Computed values

DFT-PBEsol run on RhCo4Ag (P-6), biaxial ε∥ = +4.5%, (10-10) plane finished: density of states within about 0.2 eV of the Fermi level = 0.987 states/eV per atom, spin polarisation near the Fermi level = -69.28 %, largest spin moment on one atom = 1.899 μB
DFT-r2SCAN run on SrSnTi2O6 (P4mm) finished: volume = 12.4 Å³ per atom
BLYP run on SrMn2As2 (P-3m1), biaxial ε∥ = +1.6%, (0001) plane finished: calculated smallest direct gap = 0.795 eV
RPBE run on ZrMo3N4 (P2/m) finished: calculated band gap = 0.00 eV
DFT-r2SCAN run on Ge5STe4 (Cm) finished: hole mass (harmonic mean over directions) = 0.270 m_e
DFT-PBE run on NiWNb2Mo4 (P4/mmm), biaxial ε∥ = +1.5%, (001) plane finished: strain normal to the (001) plane = -1.426 %
HSE06@PBE run on polar orthorhombic HfO2 (Pca21) finished: calculated band gap = 6.25 eV [measured: HfO2 (phase not stated): band gap = 5.6 eV]
PET-MAD-S 1.6 (machine-learned potential) run on Na2CuBr3 (P-3m1) finished: energy of formation = -1.34 eV per atom
HSE06@PBE run on SnS2, sheet, +1.5% biaxial strain in its plane finished: ionization potential = 7.48 eV
MS2 run on cubic GeS (Fm-3m) finished: volume = 19.5 Å³ per atom [measured: GeS (Pnma): volume = 20.48 Å³/atom (diffraction)]
PET-MAD-S 1.6+D3(BJ) (machine-learned potential) run on MgZnO2 (R3m), at 6 GPa finished: volume = 11.2 Å³ per atom
LAK run on ZrTe5, sheet finished: calculated band gap = 0.00 eV
DFT-PBE run on Mn2Sb (P4/nmm) (remark: not the ground state) finished: density of states within about 0.2 eV of the Fermi level = 0.902 states/eV per atom, spin polarisation near the Fermi level = -16.25 %, largest spin moment on one atom = 2.887 μB [measured: ordered moment = 2.1 μB (for Mn, site I, neutron diffraction)]
DFT-PBE run on BiSi2NbO8 (I-4m2) finished: mean electron mass = 1.41 electron masses
DFT-PBE run on ordered PtNiGe0.5Si1.5 (Pm), biaxial ε∥ = +2%, (010) plane finished: longest distance from Si to its first shell of neighbours = 2.723 Å, strain normal to the (010) plane = -2.383 %
vdW-DF2 run on HgPbSe2 (P4/mmm), same cell size and shape as HgPbS2 finished: lowest optical phonon at the zone centre (negative if imaginary) = 21.58 cm⁻¹
DFT-PBE run on LaBiAl2O6 (R32), +0.75% biaxial strain in the (0001) plane finished: hole mass (harmonic mean over directions) = 1.804 m_e, energy relative to the unstrained cell = 1.407 meV/atom, mean in-plane stress, positive in tension = 3.012 GPa
DFT-PBEsol run on Ge2ZrNbO6 (Pmm2) finished: lattice constant a = 3.968 Å, lattice constant b = 7.979 Å, lattice constant c = 4.238 Å, density = 5.263 g/cm³, mean distance to the nearest neighbour = 1.989 Å
PET-OMAD-S (machine-learned potential) run on AlBN2 (P3m1) finished: energy of formation = -1.06 eV per atom
DFT-PBEsol run on ordered Ge0.2Si0.8C (R3m) finished: calculated smallest direct gap = 2.583 eV
DFT-PBEsol run on CuPt-ordered InAs0.5Sb0.5, +1% biaxial strain in (10-10), no Poisson relaxation finished: energy relative to the unstrained cell = 2.116 meV/atom, mean in-plane stress, positive in tension = 1.079 GPa
rigid-ion Morse (force field) run on SnSiGeO6 (P2) (remark: without LO-TO splitting) finished: top optical phonon = 1049 cm⁻¹
DFT (LDA) run on Al2B2N3P (Cm) finished: density of states within about 0.2 eV of the Fermi level = 0.117 states/eV per atom
SCAN run on Pb6SnS7 (R-3), uniaxially strained by -3% along [11-20] finished: calculated band gap = 0.00 eV